Computed values

## Pt2Pb5 (R-3m)
r²SCAN+rVV10 results
atomic volume: 26.4 Å3/atom

## FeNbF6 (Fm-3m), external pressure of 6 GPa
rVV10 results
atomic volume: 15.6 Å3/atom
experiment: FeNbF6 (R-3) at ambient pressure: volume = 14.85 Å³/atom (diffraction)

## MgSn5O6 (P4mm)
rev-vdW-DF2 results
atomic volume: 17.9 Å3/atom

## B5P2AsSb2 (R3m)
PET-MAD-S 1.6 (machine-learned potential) results
atomic volume: 14.6 Å3/atom

## Cu2PbSe2Te (Imm2)
PET-MAD-S 1.6 (machine-learned potential) results
atomic volume: 26.0 Å3/atom

## CuNiAl12 (R-3)
PET-MAD-S 1.6 (machine-learned potential) results
atomic volume: 14.9 Å3/atom

## LiC2O2 (C2/m)
DFT-HSE06 results
atomic volume: 11.2 Å3/atom

## C18H10Cl2O2Se2 (P-1)
MACE-MPA-0+D3(BJ) (machine-learned potential) results
atomic volume: 12.0 Å3/atom